{"formula": "YB2", "sg": "I4/mmm", "experiment": "YB2 (P6/mmm): volume 12.12 Å³/atom (diffraction)", "xc": "PET-OMAD-S (machine-learned potential)", "mean atomic volume [Å3/atom]": 15.0}
{"formula": "V4PtZn", "sg": "P4/mmm", "xc": "HSE", "calculated bandgap [eV]": 0.00}
{"formula": "Y2ZnIn", "sg": "Amm2", "xc": "r²SCAN+SOC", "formation energy per atom [eV/atom]": -0.49}
{"formula": "LaScRu", "sg": "P4/nmm", "xc": "MS-B86bl", "electronic density of states near the Fermi level (within about 0.2 eV) [states/eV per atom]": 0.767}
{"formula": "M'-type LuTaO4", "case": "+1.2% (100) biaxial strain", "xc": "HSE", "calculated smallest valence-to-conduction band gap at the same k-point [eV]": 6.136}
{"formula": "MoZn2Al", "sg": "P4/mmm", "case": "strained +4.5% in shear between [100] and [001]", "xc": "GGA-PBEsol", "lowest optical-branch frequency at the BZ center (negative for an imaginary mode) [1/cm]": 166.2}
{"formula": "In2Ga4P3As3", "sg": "P3m1", "xc": "r²SCAN", "lowest optical-branch frequency at the BZ center (negative for an imaginary mode) [1/cm]": 37.61, "average lattice thermal conductivity at 300 K [W/mK]": 20.37, "lattice thermal conductivity perpendicular to the c axis at 300 K [W/mK]": 23.39, "Tr(κL)/3 at 300 K with zero isotopic mass variance [W/mK]": 20.70}
{"formula": "GaAl2P2As", "sg": "Imm2", "xc": "r²SCAN", "speed of sound (shear waves, polycrystal) [km s⁻¹]": 3.867, "θD^el [K]": 461.9}